According to r²SCAN, CrGaSe3 (Cmc21) has a maximum local spin moment of 3.150 μB. At the r²SCAN level, Ca2MnSbO6 (C2/m) (remark: not the ground state) shows a maximum local spin moment of 3.435 μB. At the HSE level, O-site N (NO) in AcOH (R-3m) (on 1 of 8 sublattice sites) (remark: doubtful: differences from other cells or methods may come from unequal k-meshes, smearings or other settings) shows a maximum local spin moment of 0.532 μB. According to HSE, NiWO4(010) (P2/c) (16.9-Å-thick slab) (remark: not the ground state) has a maximum local spin moment of 1.758 μB. At the HSE level, a slab cut parallel to the (110) plane of Rb2MnCu2Te4 (approximately 8 Å thick, indexed in the ordered unit cell, with S on the outermost Te sites) shows a maximum local spin moment of 3.675 μB. At the r²SCAN level, Mo substituting for Ni in ilmenite NiTiO3 (R-3) (1 in 8) (remark: not the ground state; doubtful: the result may have an error that comes from the set-up or the analysis) shows a maximum local spin moment of 1.788 μB. According to HSE, TiVO4 (P21/m) has a maximum local spin moment of 0.790 μB. At the TASK level, MoInO4 (P21/c) shows a maximum local spin moment of 1.009 μB. According to HSEsol, a neutral vacancy on the Pt sublattice (VPt) (next to 4 Fe, 6 Ni and 2 Pt) in Fe2Pt3Ni3 (F222) (periodic cell with 32 atoms) has a maximum local spin moment of 3.669 μB. At the mBEEF level, GeCu2O4 (C2/c) shows a maximum local spin moment of 0.685 μB. Measurements on GeCu2O4 (I41/amd) find an ordered moment of 0.89 μB (for Cu, roughly, at 2 K, by neutron diffraction, on a powder). According to r²SCAN, S-site N (NS) (site 2 of 3) in a sheet of HfPt2S3Se3 (on 1 of 9 sublattice sites) (remark: doubtful) has a maximum local spin moment of 0.712 μB. According to BLYP, the (110) surface of Y2CoZn (P4/mmm) (7.2 Å film) has a maximum local spin moment of 0.001 μB. At the MS-B86bl level, O-site As (AsO) (site 2 of 3) in h-Fe3O4 (Cmcm) (on 1 of 24 sublattice sites) shows a maximum local spin moment of 3.875 μB. According to r²SCAN, SrV3O8(100) (C2/m) (12.9-Å-thick slab) has a maximum local spin moment of 0.773 μB. According to r²SCAN, a slab cut parallel to the (11-20) plane of RbRuF6 (≈8 Å thick, F → Cl substitution at the outermost F sites) has a maximum local spin moment of 1.745 μB. At the PBE0 level, Rh-site Ni (NiRh) in La7Rh3 (P63mc) (on 1 of 12 sublattice sites) shows a maximum local spin moment of 0.144 μB. According to HSE, Lu-site W (WLu) (site 2 of 2) in X1-Lu2SiO5 (on 1 of 8 sublattice sites) (remark: doubtful: two programs disagree under PBEsol) has a maximum local spin moment of 1.715 μB. At the rVV10 level, a sheet of NbMoS3Se (Cm) (1 layer) shows a maximum local spin moment of 0.000 μB. At the optPBE-vdW level, α-TeVO4(001) (6.0-Å-thick slab) shows a maximum local spin moment of 0.941 μB. According to HSE06+D3(BJ), TiVSn2S8 (P2/m) has a maximum local spin moment of 1.039 μB. At the HISS level, CuMoO4 (Cmcm) shows a maximum local spin moment of 0.817 μB. At the HSE level, Ga-site Ni (NiGa) in chalcopyrite CuGaSe2 (I-42d) (on 1 of 10 sublattice sites) shows a maximum local spin moment of 1.388 μB. According to GGA-PBEsol, CaMn2SnO6 (R3) has a maximum local spin moment of 3.762 μB. According to r²SCAN, Na2NiVF7 (Imma) (remark: not the ground state) has a maximum local spin moment of 1.753 μB. According to GGA-PBEsol, Ba2RuO2Se2(010) (C2/m) (10.0-Å-thick slab) has a maximum local spin moment of 1.209 μB. At the v2-sregTM level, fluorite PuO2 shows a maximum local spin moment of 4.140 μB. At the HSE level, Mn3N2 (I4/mmm) (remark: not the ground state) shows a maximum local spin moment of 3.129 μB. Measurements on it find an ordered moment of 3.4 μB (for Mn, 11 K, neutron powder diffraction). At the HSE level, Fe4Al3Ge (P4/mmm) shows a maximum local spin moment of 1.175 μB. At the HSE12 level, CoI2O6(001) (P21) (9.3-Å-thick slab) shows a maximum local spin moment of 2.705 μB. According to HSE, a neutral vacancy on the Gd sublattice (VGd) in CsGdTe4 (P4/nbm) (periodic cell with 24 atoms) (remark: doubtful) has a maximum local spin moment of 6.891 μB. According to r²SCAN+rVV10, a neutral vacancy on the Cl sublattice (VCl) in ReOCl4 (I4) (periodic cell with 30 atoms) (remark: doubtful) has a maximum local spin moment of 0.692 μB. According to GGA-PBEsol, NaFeGe2O6 pyroxene(001) (7.9-Å-thick slab) (remark: not the ground state) has a maximum local spin moment of 3.714 μB.